Computed values

HSE run on aluminium chloride (AlCl3) (space group C2/m, No. 12) finished: computed minimum direct band gap = 6.662 eV
GGA-PBEsol run on Al2Cu (space group P-3m1, No. 164), +2% biaxial (0001) strain at constant perpendicular cell length finished: lowest zone-center optical phonon frequency (negative if imaginary) = 153.6 cm-1
r²SCAN run on ilmenite-type manganese metagermanate (space group R-3, No. 148), under uniaxial strain of -2.4% in the [0001] direction finished: computed minimum direct band gap = 2.001 eV
r²SCAN run on L12 Fe3Pt finished: net spin moment = 2.32 μB per atom [expt.: saturation moment per atom = 2.2 μB (Cu3Au (L1_2) type, ordered, extrapolated to 0 K, magnetization)]
r²SCAN run on germanium monoselenide (GeSe), isolated sheet, ε_yy = +2%, other strain components zero, y in-plane and ⊥ shortest lattice vector finished: IP = 4.41 eV
rev-vdW-DF2 run on MoSe4W (space group P-6m2, No. 187) finished: C33 = 50.04 GPa, C44 = 16.97 GPa, Voigt-Reuss-Hill Poisson ratio ν_VRH = 0.207
MACE-MPA-0 (machine-learned potential) run on CoCu3 (space group R-3m, No. 166) finished: bulk modulus B_0 = 139 GPa
PET-MAD-S 1.6 (machine-learned potential) run on α-tungsten diphosphide, under uniaxial strain of -3% in the [010] direction finished: strain energy = 10.45 meV atom⁻¹, uniaxial tensile stress (negative in compression) = -7.531 GPa
GGA-PBE run on TiCrC (space group R3m), on the lattice of TiMoC finished: D(E) averaged from about 0.2 eV below to about 0.2 eV above E_F = 0.955 states/eV per atom, average electron speed at the Fermi level = 2.128 10⁵ m/s, spin polarization near the Fermi level = -0.24 %, maximum local spin moment = 1.334 μ_B, Drude ħω_p (rms average over x, y and z) = 3.287 eV, in-plane Drude plasma frequency = 3.404 eV
GGA-PBE run on Zn6CN2Te (space group Pmn21), +1.2% biaxial strain in the (100) plane finished: average electron effective mass = 0.13 m_e
GGA-PBEsol run on indium monosulfide (InS), isolated sheet finished: mean in-plane stiffness (2D Young's modulus) = 54.76 N/m
PBE+SOC run on δ-tungsten carbide finished: average volume per atom = 10.5 Å^3/atom [expt.: volume = 10.32 Å³/atom (diffraction)]